{"formula": "CdZnO2", "sg": "#8", "case": "initial structure: Cm (No. 8), variant 2", "xc": "r2SCAN meta-GGA", "energy relative to the Cm (form 1) structure [meV/atom]": -6.23}
{"formula": "cinnabar mercuric telluride", "experimental value": "HgTe (F-43m): volume = 33.70 Å³/atom (diffraction)", "xc": "MACE-MPA-0 (machine-learned potential)", "volume [Å³ per atom]": 33}
{"formula": "β′-ZnAg", "experimental value": "volume = 15.72 Å³/atom (diffraction)", "xc": "GGA-PBE", "volume [Å³ per atom]": 16}
{"formula": "Ba2Sr2Ni3F14", "sg": "P-62m", "xc": "r2SCAN meta-GGA", "net moment [μB per atom]": 0.1}